Computed values

According to r2SCANh, Cu$_{2}$AlGaTe$_{4}$ (space group Pc, monoclinic) has a theoretical energy band gap of 1.5 eV. Experimentally, Cu2AlGaTe4 (alloy, I-42d) has a band gap of 1.42 eV (nanostructure).

According to HSE06, Cd$_{4}$HgSe$_{2}$Te$_{3}$ (space group R3m, rhombohedral) (uniaxially strained by +2.4% along [11$\bar{2}$0]) has a theoretical energy band gap of 0.7 eV.

At the DD-r2SCANH level, C$_{8}$H$_{6}$I$_{4}$ (space group P$\bar{1}$, triclinic) (external pressure of 6 GPa) shows a theoretical minimum direct energy gap of 3.500 eV.

According to PET-MAD-S 1.6 (machine-learned potential), Na2BaBe2F8 (space group R-3m) (remark: without LO-TO splitting) has a highest phonon wavenumber at q = 0 (without LO–TO splitting) of 852 cm^-1.